wurtzite BP (#186), (11-20) plane strained biaxially by +1.5%
functional: PET-OMAD-S (machine-learned potential)
remark: without LO-TO splitting
maximum zone-center phonon frequency (no LO-TO splitting): 777 cm⁻¹
experiment: unstrained BP (zinc blende, F-43m): highest zone-centre phonon = 794 cm⁻¹ (300 K, Raman scattering)

MgTl2Te4 (R-3m)
functional: BEEF-vdW
remark: doubtful: the pseudopotential, basis or grid may have caused an error; without LO-TO splitting
maximum zone-center phonon frequency (no LO-TO splitting): 216 cm⁻¹

monoclinic As2O7Zn2 (#12), P = 15 GPa
functional: HSE06
remark: without LO-TO splitting
maximum zone-center phonon frequency (no LO-TO splitting): 1092 cm⁻¹

orthorhombic CGe7 (#38), (001) plane strained biaxially by -1.6%
functional: r²SCAN
remark: without LO-TO splitting
maximum zone-center phonon frequency (no LO-TO splitting): 547 cm⁻¹

dolomite-type B2BaO6Sn, (0001) plane strained biaxially by -1%
functional: r²SCAN
remark: without LO-TO splitting
maximum zone-center phonon frequency (no LO-TO splitting): 1250 cm⁻¹

trigonal Hg2Mg2SSe3 (#156)
functional: LDA+SOC
remark: without LO-TO splitting
maximum zone-center phonon frequency (no LO-TO splitting): 351 cm⁻¹

orthorhombic AlK3P2 (#72), (001)-plane biaxial strain: +2.4%, cell clamped out of plane
functional: r²SCAN
remark: without LO-TO splitting
maximum zone-center phonon frequency (no LO-TO splitting): 361 cm⁻¹

orthorhombic O4PtRu (#65), P = 6 GPa
functional: SevenNet-0 (machine-learned potential)
remark: without LO-TO splitting
maximum zone-center phonon frequency (no LO-TO splitting): 687 cm⁻¹

tetragonal Cu3Ru2 (#139)
functional: HSE06
remark: without LO-TO splitting
maximum zone-center phonon frequency (no LO-TO splitting): 233 cm⁻¹

tetragonal La2MgNY (#123), at the lattice parameters of MgLa2InN
functional: SevenNet-l3i5 (machine-learned potential)
remark: without LO-TO splitting
maximum zone-center phonon frequency (no LO-TO splitting): 403 cm⁻¹

tetragonal Al6CuLa (#123)
functional: PET-OMAD-S (machine-learned potential)
remark: without LO-TO splitting
maximum zone-center phonon frequency (no LO-TO splitting): 407 cm⁻¹

antiperovskite InMn3N (#221)
functional: PBEsol
remark: without LO-TO splitting
maximum zone-center phonon frequency (no LO-TO splitting): 508 cm⁻¹

TaNbP2O10 (Amm2)
functional: PBEsol
remark: without LO-TO splitting
maximum zone-center phonon frequency (no LO-TO splitting): 1075 cm⁻¹

trigonal Br6PbRbTl (#149)
functional: PET-OMAD-S (machine-learned potential)
remark: without LO-TO splitting
maximum zone-center phonon frequency (no LO-TO splitting): 144 cm⁻¹

triclinic As2Ni3O8 (#2)
functional: r²SCAN
remark: without LO-TO splitting
maximum zone-center phonon frequency (no LO-TO splitting): 866 cm⁻¹

WNi3 (I4/mmm), at 5 GPa
functional: HSE06
remark: without LO-TO splitting
maximum zone-center phonon frequency (no LO-TO splitting): 286 cm⁻¹

orthorhombic NbPt3Ta (#63)
functional: HSE06
remark: without LO-TO splitting
maximum zone-center phonon frequency (no LO-TO splitting): 241 cm⁻¹

orthorhombic C4TiV3 (#25)
functional: PET-OMat-S (machine-learned potential)
remark: without LO-TO splitting
maximum zone-center phonon frequency (no LO-TO splitting): 688 cm⁻¹

orthorhombic Al3AsInPSb2 (#38)
functional: r2SCAN+D3(BJ)
remark: without LO-TO splitting
maximum zone-center phonon frequency (no LO-TO splitting): 389 cm⁻¹

Hf3Se4Te2 (P3m1)
functional: r2SCAN+D3(BJ)
remark: without LO-TO splitting
maximum zone-center phonon frequency (no LO-TO splitting): 221 cm⁻¹

SrBe2PAs (I4mm)
functional: PBEsol
remark: without LO-TO splitting
maximum zone-center phonon frequency (no LO-TO splitting): 549 cm⁻¹

tetragonal CuNb3Ru4 (#139)
functional: r²SCAN
remark: without LO-TO splitting
maximum zone-center phonon frequency (no LO-TO splitting): 271 cm⁻¹

hexagonal Si2W (#180)
functional: PET-MAD-S 1.6+D3(BJ) (machine-learned potential)
remark: without LO-TO splitting
maximum zone-center phonon frequency (no LO-TO splitting): 440 cm⁻¹
experiment: Si2W (I4/mmm): highest zone-centre phonon = 450 cm⁻¹ (film, Raman scattering)

H2Sn2SOI2 (Cm)
functional: r2SCAN+rVV10
remark: without LO-TO splitting
maximum zone-center phonon frequency (no LO-TO splitting): 3661 cm⁻¹

ZnPt2In (Pmm2), -0.5% biaxial strain in the (010) plane
functional: PBEsol
remark: without LO-TO splitting
maximum zone-center phonon frequency (no LO-TO splitting): 195 cm⁻¹

tetragonal GeTiW (#129)
functional: HSE06
remark: without LO-TO splitting
maximum zone-center phonon frequency (no LO-TO splitting): 436 cm⁻¹

orthorhombic BaSe4Tl2 (#66)
functional: r²SCAN
remark: without LO-TO splitting
maximum zone-center phonon frequency (no LO-TO splitting): 206 cm⁻¹

tetragonal Ge4HfNi2Ti (#99), P = 10 GPa
functional: r²SCAN
remark: without LO-TO splitting
maximum zone-center phonon frequency (no LO-TO splitting): 300 cm⁻¹

orthorhombic CuI2Rb3 (#71), (001) plane strained biaxially by +1%
functional: HSE06
remark: without LO-TO splitting
maximum zone-center phonon frequency (no LO-TO splitting): 71 cm⁻¹

tetragonal Fe2MgY3 (#123)
functional: PBEsol
remark: without LO-TO splitting
maximum zone-center phonon frequency (no LO-TO splitting): 212 cm⁻¹

BaRhSiO6 (P312)
functional: PBEsol
remark: doubtful; without LO-TO splitting
maximum zone-center phonon frequency (no LO-TO splitting): 700 cm⁻¹

cubic AlAuScZn (#216)
functional: PBEsol+SOC
remark: without LO-TO splitting
maximum zone-center phonon frequency (no LO-TO splitting): 242 cm⁻¹